CsSbSe2 in P21/c, on the r2SCAN+rVV10 structure by HISS → calculated bandgap energy 2.20 eV
B4C in Cm by DFT (PBEsol) → longitudinal elastic wave velocity 14.1 km/s, S-wave velocity V_S 8.77 km/s, θ_D 1485 K; vs measured: B4C (R-3m): longitudinal speed of sound 14.08 km/s (ceramic, average over several tests, plate impact tests), transverse speed of sound 8.7 km/s (ceramic), Debye temperature 1480 K (polycrystal, from elastic constants, ultrasonic pulse-echo overlap)
Th7Rh3 in P63mc by DFT (PBEsol) → formation energy per atom -0.54 eV/atom; vs measured: formation enthalpy -757.3 kJ/mol, or -0.7849 eV/atom (hexagonal, 298 K)
calcium hexaboride (CaB6) in Pm-3m by BEEF-vdW → C33 430 GPa, C44 40.9 GPa, C66 40.9 GPa